Calculated properties

RbY₂CsS₄ (P6̄m2, hexagonal) by HSE06 (remark: without LO-TO splitting) → highest Γ-point phonon frequency 313 1/cm
LuPtSi (Pnma) by PBEsol (remark: without LO-TO splitting) → highest Γ-point phonon frequency 355 1/cm
Ga₃N₂As (P3m1, trigonal) by PET-MAD-S 1.6 (machine-learned potential) (remark: without LO-TO splitting) → highest Γ-point phonon frequency 671 1/cm
stannite-type Cu₂ZnSnSe₄, [110] axis strained uniaxially by -0.8% by PBEsol (remark: without LO-TO splitting) → highest Γ-point phonon frequency 224 1/cm; vs measured: unstrained Cu2ZnSnSe4 (I-4): highest zone-centre phonon = 236 cm⁻¹ (powder, Raman)